Simulation summary

crystal & symmetry & case & theory & remark & result & experimental value \\
\hline
InAlN2 (indium aluminum nitride) & #156 & +1.5% biaxial strain in the (0001) plane & GW (G0W0@PBE) & - & calculated direct gap E_g,dir 2.068 eV & Al0.5In0.5N (alloy, wurtzite, P63mc): optical gap 2.56 eV (film, sputtered on sapphire, degenerate n-type 10^20-10^21 cm-3, Burstein-Moss shifted) \\
Al2Ga2PAs3 & #8 & - & r²SCAN & - & electron band mass 0.12 m0 & - \\
CaTiO3 (calcium titanium oxide) & #99 & - & r2SCAN+rVV10+SOC & - & cell volume per atom 11.6 A^3/atom & CaTiO3 (Pnma): volume 11.18 Å³/atom (diffraction) \\
2H-SiC & - & started as wurtzite & GFN1-xTB (tight binding) & - & total energy with respect to the R3m structure 28.69 meV per atom & - \\
1T-ZrSe2 & P-3m1 & - & LDA & - & calculated direct gap E_g,dir 0.979 eV & smallest direct gap 1.61 eV \\
Mo4S3Se4Te & #156 & - & GFN1-xTB (tight binding) & doubtful: it relaxed to a cell whose proportions differ from the given one's by over 8% & C13 13.90 GPa; C33 91.80 GPa; C44 9.04 GPa; ν_VRH 0.277 & - \\
AgBiO2 (silver bismuth oxide) & #12 & - & SevenNet-0 (machine-learned potential) & - & cell volume per atom 19.0 A^3/atom & - \\
AlGaNAs & #156 & -1% biaxial strain in the (0001) plane & PBE & - & out-of-plane strain ε_⊥ for the (0001) orientation 0.547 % & - \\
In3AlAs4 (indium aluminum arsenide) & #8 & - & PBE & - & lattice parameter along the a axis 14.21 Å; b 4.285 Å; cell parameter along the c axis 7.422 Å; density 5.009 g/cm3; average nearest-neighbor distance ⟨d_NN⟩ 2.575 Å; lattice angle β of the conventional cell 100.0 deg & - \\
LiAgF2 (lithium silver fluoride) & #8 & -2.4% uniaxial strain along [100] & AM05 & - & electron band mass 0.76 m0 & - \\
AlBAs2 & #164 & - & r2SCAN+rVV10 & - & density of states N(E) averaged over approximately E_F ± 0.2 eV 0.318 states/eV per atom & - \\
AlB2-type TaB2 & P6/mmm & - & PBEsol & - & Debye temperature from elastic constants 660.1 K & Debye temperature 545 K \\
LaBiIn2O6 & P-3m1 & - & MACE-MPA-0 (machine-learned potential) & without LO-TO splitting & highest optical phonon frequency at Γ 580 cm^-1 & - \\
W2MoSi6 (tungsten molybdenum silicide) & #21 & -0.75% biaxial strain in the (001) plane & PBEsol & - & lattice parameter along the a axis 4.541 Å; b 7.874 Å; cell parameter along the c axis 6.626 Å; density 8.861 g/cm3; average nearest-neighbor distance ⟨d_NN⟩ 2.560 Å; min. Si–1NN distance 2.554 Å & - \\
R-Nb2O5 & C2/m & - & PBEsol & - & enthalpy of formation -2.76 eV per atom & Nb2O5 (phase not stated): formation enthalpy -462.96 kcal/mol (298 K) \\
KZnAs (potassium zinc arsenide) & #186 & - & PET-OMat-S (machine-learned potential) & - & cell volume per atom 30.0 A^3/atom & KZnAs (P63/mmc): volume 26.43 Å³/atom (diffraction) \\
Mo2S3Se & - & sheet, +1.5% uniaxial strain along a shortest lattice vector & Stillinger-Weber (force field) & - & strain energy per atom 1.913 meV per atom; uniaxial stress as force per unit width (positive for tension) 1.393 N/m & - \\
CdZn3S2Te2 & P-4m2 & - & MACE-MPA-0 (machine-learned potential) & - & enthalpy of formation -0.57 eV per atom & - \\
hexagonal close-packed Ni & - & spins alternating (11-20) planes & PBE & - & maximum site-projected spin moment 0.177 μ_B; energy with respect to the ferromagnetically initialized state 56.27 meV per Ni atom & Ni (Fm-3m): ordered moment 0.62 μB (for Ni, neutron scattering) \\
BaSrBi4O12 & P2/m & - & PBE+D3 & - & calculated direct gap E_g,dir 1.198 eV & - \\
GaAl4N5 & R3m & - & PET-OMat-S (machine-learned potential) & - & lowest zone-center optical phonon frequency (negative if imaginary) 111.9 cm^-1 & - \\
fluorite-type CoSi2 & Fm-3m & +1.6% biaxial strain in the (001) plane & PBE & - & density of states N(E) averaged over approximately E_F ± 0.2 eV 0.345 states/eV per atom; Fermi-surface average of v_F 7.343 10⁵ m/s & - \\
LuYAl2O6 (lutetium yttrium aluminum oxide) & #121 & - & PBE & - & electron band mass 0.71 m0 & - \\
ZrSi3C4 & P3m1 & - & PBE & - & calculated direct gap E_g,dir 0.518 eV & - \\